How well do first-principles methods describe C12H10Cl2N2O4Pd (P-1)?

### Volume
| source | value | notes |
|---|---|---|
| r²SCAN+rVV10 | 10.58 Å³/atom | calculated |
| experiment | 11.43 Å³/atom | 295 K, diffraction |